Simulation summary

PET-OMAD-S (machine-learned potential) gives HfWO5 (Pm) a volume of 13.6 Å3/atom.

SevenNet-l3i5+D3(BJ) (machine-learned potential) gives SnZnO2 (P4mm) (at 1 GPa) a volume of 15.2 Å3/atom.

AM05 predicts that rhombohedral lead tin sulfide (PbSnS2) (No. 166) has a volume of 24.8 Å3/atom.

DFT (PBE) gives hexagonal intermetallic Sr2V3Ir (No. 194) a volume of 23.6 Å3/atom.

r2SCAN meta-GGA gives trigonal VNbCN (No. 156) (-3% biaxial strain in the (0001) plane) a volume of 9.4 Å3/atom.

MACE-MPA-0 (machine-learned potential) predicts that LiTiO3 (P4mm) has a volume of 11.9 Å3/atom.

SevenNet-0 (machine-learned potential) predicts that monoclinic GeSi2N4 (No. 11) (+1% biaxial strain in the (001) plane) has a volume of 11.4 Å3/atom.

DFT (PBE) gives tetragonal ordered PbS0.2Te0.8 (No. 139) (-0.75% biaxial strain in the (001) plane) a volume of 33.4 Å3/atom.

DFT (PBE) gives orthorhombic ordered Hf0.5Ti0.5O2 (No. 30) (+2.4% biaxial strain in the (001) plane) a volume of 11.9 Å3/atom.

r2SCAN meta-GGA gives orthorhombic cesium oxide (Cs2O) (No. 58) a volume of 32.8 Å3/atom. Experimentally, Cs2O (R-3m) has a volume of 33.10 Å³/atom (diffraction).

DFT-LDA predicts that orthorhombic ordered Sn0.5Ge0.5O2 (No. 65) has a volume of 10.8 Å3/atom.

r2SCAN meta-GGA predicts that trigonal zirconium tantalum niobium nitride (ZrTaNb2N4) (No. 156) (+1.2% biaxial strain in the (0001) plane) has a volume of 11.2 Å3/atom.

rVV10 predicts that trigonal GeGa4Te7 (No. 164) has a volume of 28.3 Å3/atom.

DFT (PBE) predicts that halite (NaCl) (at 1 GPa) has a volume of 22.0 Å3/atom. Experiment gives NaCl (Fm-3m) at ambient pressure a volume of 21.99 Å³/atom (293 K, diffraction).

DFT (PBEsol) gives rhombohedral copper niobium oxide (CuNbO3) (No. 167) (at 6 GPa) a volume of 10.6 Å3/atom. In experiments on CuNbO3 (C2/m) at ambient pressure, the volume is 13.54 Å³/atom (diffraction).

RPBE+D4 predicts that trigonal magnesium zinc oxide (Mg2ZnO3) (No. 164) has a volume of 9.6 Å3/atom.

GFN1-xTB (tight binding) gives trigonal ordered MoS0.5Se1.5 (No. 156) (remark: doubtful: it relaxed to a cell whose proportions differ from the given one's by over 8%) a volume of 19.6 Å3/atom.

DFT (PBE) gives monoclinic Hf3WGe3Si5 (No. 3) a volume of 16.1 Å3/atom.

DFT (PBE) gives monoclinic intermetallic FeRuCo2Ni2 (No. 6) (-1% uniaxial strain along [010]) a volume of 11.5 Å3/atom.

r2SCAN meta-GGA predicts that monoclinic barium strontium titanium oxide (BaSrTi2O6) (No. 8) has a volume of 12.5 Å3/atom.

DFT (PBEsol) gives IrAg3N (Pm-3m) a volume of 14.4 Å3/atom.

r²SCAN+D3(BJ) predicts that NaBiS2 (P4/mmm) has a volume of 22.4 Å3/atom.

MACE-MPA-0+D3(BJ) (machine-learned potential) gives tetragonal lithium zinc vanadium sulfide (LiZnVS4) (No. 82) (at 0.5 GPa) a volume of 21.0 Å3/atom.

PET-OMat-S (machine-learned potential) gives orthorhombic tantalum niobium nitride (Ta2NbN3) (No. 25) (+3% uniaxial strain along [010]) a volume of 11.8 Å3/atom.